Computed values

P_O (next to 1 Ca, 1 O and 2 Zr) in CaZr₂TeO₈ in Cmmm, orthorhombic (x_P = 12.5%) was studied in r2SCAN, where its lattice constant a equals 6.702 Å, its cell length b equals 8.092 Å, its c lattice constant equals 6.660 Å, its average distance from the impurity site to the 4 nearest atoms equals 2.770 Å and its relative change in volume per atom equals 17.45 %.
Within r2SCAN, neutral V_As (site 1 of 3) in InGaAsSb in Pmm2, orthorhombic (cell size N_atoms = 24) is found to have an avg. 1NN radial relaxation around the defect (+ outward, − inward) of -0.134 Å and a maximum host-atom displacement Δr_max of 0.977 Å.
Within PBEsol+D3, GaAl₂P₃ in P31m, trigonal (remark: doubtful: it includes the strain energy of another functional's geometry) is found to have a ΔHf of -0.5 eV/atom.
Within SG4, the (001) surface of CaPb4S5 in Immm (10.4 Å film) is found to have an EA of 3.6 eV.
Ru_Ge in clinopyroxene MgGeO₃ (on 1 of 8 sublattice sites) was studied in HSE06, where its lattice constant a equals 9.633 Å, its cell length b equals 8.988 Å, its c lattice constant equals 5.176 Å, its average distance from the impurity site to the 4 nearest atoms equals 1.877 Å and its relative change in volume per atom equals 0.751 %.
Within r²SCAN+D3(BJ)-ATM, neutral Mg_Sr in BaSrMgTaO₆ in F4̄3m, cubic (pure-element reservoirs, 40-atom supercell) is found to have a ΔEf of 2.8 eV.
TiO₂-II(110) (3.5 Å thick) was studied in HSE06, where its ionisation energy equals 8.7 eV. When TiO2 (P42/mnm) is measured, the ionisation energy is 8 eV ((110) face).
Within PBEsol, KNaC₂(010) in Pnma, orthorhombic (8.2 Å thick) is found to have an EA of 1.0 eV.
Ni2AgSn in Ama2 was studied in r2SCAN, where its lattice constant a equals 4.409 Å, its cell length b equals 9.719 Å, its c lattice constant equals 5.424 Å, its D_calc equals 9.829 g cm⁻³, its mean nearest-neighbor separation equals 2.601 Å and its shortest nearest-neighbor distance equals 2.595 Å.
Sc₂RuZn₄ in P4/nmm, tetragonal was studied in r2SCAN, where its lattice constant a equals 6.740 Å and its c lattice constant equals 4.928 Å.
Within r2SCAN, Pd_Zn in wurtzite ZnSe (on 1 of 18 sublattice sites) is found to have a lattice constant a of 4.011 Å, a c lattice constant of 6.557 Å, an average distance from the impurity site to the 4 nearest atoms of 2.512 Å and a relative change in volume per atom of 0.373 %.
W₂NiB₂(010) in Immm, orthorhombic (6.8 Å thick) was studied in r2SCAN (remark: doubtful), where its electronic density of states near the Fermi level (within about 0.2 eV) equals 0.307 states/eV per atom.
SrCuGaSi₂ in I4̄m2, tetragonal was studied in PBEsol, where its electronic density of states near the Fermi level (within about 0.2 eV) equals 0.204 states/eV per atom.
A slab model of the (110) surface of MnAu₂Zn (about 9 Å thick, with platinum in place of the outermost gold) was studied in HSE06, where its vacuum work function equals 4.6 eV.
MgY₂Ga₂(100) in P4/mbm, tetragonal (3.7 Å thick) was studied in HSE06, where its vacuum work function equals 3.0 eV.
Within HSE06, Ge₃SiC₄(010) in Cm, monoclinic (16.3 Å thick) (remark: doubtful: it includes the strain energy of another functional's geometry) is found to have an E_surf of 1.0 J/m^2.
Fe_Ni (site 3 of 3) in Ba₆Ni₅O₁₅ in R32, rhombohedral (on 1 of 5 sublattice sites) was studied in TASK, where its theoretical HOMO-LUMO gap equals 0.000 eV.
Within LDA, W substituting for Ta in TaNi9Sb2 in P4/mmm (1 in 4) (remark: doubtful: it includes the strain energy of another functional's geometry) is found to have a ΔE_sub of 1.4 eV.
Within r²SCAN+rVV10, Al_Cd (site 2 of 4) in Mg₂Cd₄S₅Se in Cm, monoclinic (on 1 of 12 sublattice sites) (remark: doubtful: it includes the strain energy of another functional's geometry) is found to have a ΔE_sub of 0.5 eV.
BaCuO₆I in P312, trigonal was studied in DD-r²SCANH, where its theoretical HOMO-LUMO gap equals 3.080 eV and its maximum local spin moment equals 1.113 μ_B.
Pb_In (site 1 of 3) in Ag₃In₂GaSe₆ in C2, monoclinic (on 1 of 4 sublattice sites) was studied in LMBJ (remark: doubtful), where its total magnetic moment per cell equals 1 μ_B.
Ni₂ZrGe₂(100) in I4/mmm, tetragonal (7.6 Å thick) was studied in r2SCAN, where its E_surf equals 2.0 J/m^2.
Within PET-OMat-S (machine-learned potential), Y3Ru4Bi in C2/m is found to have an atomic volume of 19 Å³/atom.
Within LDA, Mo3Rh in Pm-3n is found to have an electronic density of states near the Fermi level (within about 0.4 eV) of 1.139 states/eV per atom.